crystal	symmetry	system	method	remark	result	experimental value
Al2 Nb1 O8 Ta1	Cm, monoclinic	substitutional tin impurity at the aluminum site (site 1 of 2), 1 in 8	HSE06	doubtful: the cells may be in different spin or electronic states, so their differences needn't come from the stated change	computed largest gap near E_F 4.495 eV; net magnetic moment of the simulation cell (spin only) 0.000 Bohr magnetons; largest on-site spin moment 0.242 Bohr magnetons	-
KYIn2Cl6	R3	Cd substituting for In (site 2 of 2), 1 in 6	r2SCAN	-	computed largest gap near E_F 1.560 eV; computed energy gap between occupied and unoccupied states 0.588 eV	-
LiAgSO4	I-4	Hg substituting for Ag, 1 in 5	DD-r²SCANH	doubtful	computed largest gap near E_F 3.392 eV	-
Al3 In4 P7	R3m, rhombohedral	-	HSE06	-	computed largest gap near E_F 1.809 eV; computed energy gap between occupied and unoccupied states 1.809 eV	-
Ca1 N1 O2 Ta1	I4/mcm, tetragonal	neutral calcium on the tantalum site, 40-atom cell	r2SCAN	-	computed largest gap near E_F 2.122 eV; computed energy gap between occupied and unoccupied states 0.000 eV	undoped Ca1 N1 O2 Ta1 (alloy, Pnma): band gap = 2.48 eV (diffuse reflectance)
Al1 As6 Ga7 P2	R3m, rhombohedral	substitutional germanium impurity at the gallium site (site 6 of 7), 1 in 21	HSE06	-	computed largest gap near E_F 1.253 eV; computed energy gap between occupied and unoccupied states 0.000 eV	-
Cd5 S4 Se2 Zn1	Pmm2, orthorhombic	substitutional mercury impurity at the cadmium site (next to 2 S and 2 Se), 1 in 20	HSE06	-	computed largest gap near E_F 1.779 eV; computed energy gap between occupied and unoccupied states 1.779 eV	-
Ge1 N1 O2	Pm, monoclinic	substitutional gallium impurity at the germanium site (site 2 of 2), 1 in 8	HSE06+D3(BJ)	-	computed largest gap near E_F 3.841 eV; computed energy gap between occupied and unoccupied states 0.688 eV; net magnetic moment of the simulation cell (spin only) 1 Bohr magnetons; largest on-site spin moment 0.629 Bohr magnetons	-
CsRbTe3	Cc	Se substituting for Te (5-fold site), 1 in 18	HSE06	-	computed largest gap near E_F 1.102 eV; computed energy gap between occupied and unoccupied states 1.102 eV	-
orthorhombic beryllium silicon nitride	-	substitutional arsenic impurity at the nitrogen site (site 2 of 2), 1 in 32	HSE06	-	computed largest gap near E_F 4.862 eV; computed energy gap between occupied and unoccupied states 4.862 eV	-
As1 Bi1 Co1 O5	P-1, triclinic	substitutional tin impurity at the bismuth site, 1 in 4	HISS	doubtful	computed largest gap near E_F 2.179 eV	-
Ag2ZnSnS4	I-42m	Ca substituting for Ag, 1 in 8	HSE06	-	computed largest gap near E_F 1.164 eV; computed energy gap between occupied and unoccupied states 0.000 eV	-
Br5 Cs3 Li2	Cm, monoclinic	substitutional iodine impurity at the bromine site (3-fold site), 1 in 15	GW (G₀W₀@r²SCAN)	-	computed largest gap near E_F 6.217 eV; computed energy gap between occupied and unoccupied states 6.217 eV	-
Co1 Nb1 O6 Sr2	Fm-3m, cubic	-	M06	-	computed largest gap near E_F 4.399 eV; computed energy gap between occupied and unoccupied states 4.399 eV	-
Cr1 Na2 Sc1 Se4	P2/m, monoclinic	substitutional cobalt impurity at the chromium site, 1 in 4	HSEsol	doubtful: the result may owe much to the strain of another method's geometry	computed largest gap near E_F 0.741 eV; computed energy gap between occupied and unoccupied states 0.741 eV	-
MgCd4Se2Te3	Cm	-	HSE12s	-	computed largest gap near E_F 1.248 eV; computed energy gap between occupied and unoccupied states 1.248 eV	-